GGA-PBEsol run on (100) HfCuGeSi surface (space group P4/nmm, tetragonal), t_film = 11.1 Å finished: surface formation energy = 2.02 J m-2
GGA-PBEsol run on CdZn2S3 (space group Cc), (010) surface, 17.6 Å film finished: electron affinity (EA) = 4.13 eV
GGA-PBEsol run on SnGeSiO6 (space group P312, trigonal) finished: formation enthalpy = -2.07 eV/atom
r²SCAN run on W2NbGe2Si4 (space group Fmm2, orthorhombic) finished: DOS near EF (about ±0.4 eV) = 0.249 states/eV per atom
TASK run on K2CdSiTe4, (100)-oriented film, thickness ≈ 13 Å, indices referred to the ordered cell, S substituted for the outermost Te finished: ionization potential = 5.23 eV
GGA-PBEsol run on PbSnO3 (space group R-3) finished: calculated minimum direct band gap = 3.147 eV; vs experimental value: PbSnO3 (Fd-3m): band gap = 2.8 eV (powder, UV-vis diffuse reflectance)
HSE run on ordered RhGe0.75Si0.25 (space group Pm, monoclinic), substitutional aluminum impurity at the germanium site (site 3 of 3), 1 out of 12 finished: DOS near EF (about ±0.4 eV) = 0.271 states/eV per atom
GGA-PBEsol run on Sr3In4Ge2 (space group C2/m, monoclinic) (remark: without LO-TO splitting) finished: ω_max(Γ) = 175 1/cm
r²SCAN run on Ag2Cu3 (space group I4/mmm, tetragonal) finished: formation enthalpy = 0.07 eV/atom
MS1 run on NiCu2Zn3 (space group P4/mmm) finished: calculated Eg = 0.00 eV
PBEsol+DMFT run on Fe11Si5 (space group Pm-3m), V substituting for Si (site 1 of 3), 10% V finished: maximum dynamically screened moment of a d shell in the paramagnetic state = 2.338 μB, max. d-shell μ_inst = 2.603 μB
r²SCAN run on Ti3CrN4 (space group Pmmm, orthorhombic) finished: DOS near EF (about ±0.4 eV) = 0.413 states/eV per atom, electron spin polarization in an energy window around EF = 7.09 %, maximum atom-resolved spin moment = 2.513 μB
GGA-PBEsol run on NaLi2CrO4 (space group I-42m, tetragonal) finished: bulk modulus K = 55 GPa
optB86b-vdW run on Sc2Ir (space group Fd-3m, cubic) (remark: doubtful: it includes the strain energy of another functional's geometry) finished: formation enthalpy = -0.78 eV/atom
r2SCAN+SOC run on (10-10) KYTe2 surface (space group R-3m, rhombohedral), t_film = 12.8 Å finished: surface formation energy = 0.98 J m-2
MS1 run on Sr6N2OF3 (space group C2/m, monoclinic) (remark: doubtful: it includes the strain energy of another functional's geometry) finished: formation enthalpy = -2.10 eV/atom